## Si: silicon with 2 Pt and 2 H added, in charge state −2, structure 6351f1
PBEsol results
energy from the start: 0.24 eV

## Mg3Rh8Tl4Sn3 intermetallic (space group P4/mmm, #123)
DFT-r2SCAN results
mean surface energy of the equilibrium shape: 0.73 J/m²
share of the equilibrium shape on its main form of face: 57 %
flatness of the equilibrium shape: 2.79
elongation of the equilibrium shape: 1
sphericity of the equilibrium shape: 0.76
formation energy of a 5 nm particle: -0.298 eV per atom

## WRe47 intermetallic (space group P-62m, #189)
DFT-r2SCAN results
energy of formation: 0.01 eV per atom

## sodium cuprate(III) (space group Cmcm, #63)
BEEF-vdW results
volume: 14.0 Å³ per atom
lab value: NaCuO2 (C2/m): volume = 11.45 Å³/atom (diffraction)